Compound & Symmetry & Case & Functional & Theoretical energy gap [eV] & experimental value \\
\hline
tetragonal Cd2SSe & No. 115 & (001) in-plane biaxial strain of +4.5% & PBE0@PBE & 2.13 & - \\
tetragonal ZrHfC2 & No. 123 & uniaxial strain ε = -1.5% along [100] & DFT (PBEsol) & 0.00 & - \\
orthorhombic GaIn2PAs2 & No. 44 & (100) in-plane biaxial strain of +1% & DFT (PBE) & 0.00 & - \\
mercuric iodide & - & isolated sheet & HSE06 hybrid DFT & 2.89 & - \\
trigonal Al2PAs & No. 156 & -2.4% [0001] uniaxial strain, lateral dimensions fixed & GW (G0W0@PBE) & 2.35 & - \\
orthorhombic NiPtV & No. 47 & +3% biaxial (001) strain at constant perpendicular cell length & DFT (PBEsol) & 0.00 & - \\
SrTiO3 & P4/mbm & - & r²SCAN0 & 4.42 & SrTiO3 (perovskite): band gap = 3.2 eV (n-type anode, band-gap light photon energy) \\
WZ indium phosphide & - & - & r2SCAN meta-GGA & 1.11 & InP (P63mc): band gap = 1.42 eV (nanostructure, 300 K, photoluminescence) \\
rhombohedral AlCu2Ir & No. 160 & - & DFT-LDA & 0.00 & - \\
tetragonal ZnCdTe2 & No. 115 & (001) in-plane biaxial strain of -1% & HSE06@PBE & 1.46 & - \\
monoclinic ZrHf5N6 & No. 12 & (001) in-plane biaxial strain of -1% & DFT (PBEsol) & 0.00 & - \\
orthorhombic Ga6P5As & No. 25 & (100) in-plane biaxial strain of +1.6% & HSE06@PBE & 1.74 & - \\
Ta2S5 & C2/m & at 2 GPa & MS2 & 0.00 & - \\
orthorhombic GaAgSeS & No. 24 & at the lattice parameters of AgInSeS & LAK & 0.97 & GaAgSeS (alloy, I-42d): band gap = 2.33 eV (nanostructure, UV-vis absorption edge extrapolation) \\
cubic potassium tantalate & - & (111) in-plane biaxial strain of +0.8% & PBE0 & 4.19 & unstrained KTaO3 (perovskite, Pm-3m): band gap = 3.6 eV \\
orthorhombic copper antimony disulfide & No. 62 & +3.6% shear deformation between [100] and [001] & DFT (PBEsol) & 0.60 & CuSbS2 (Pnma): band gap = 1.5 eV (direct, p-type) \\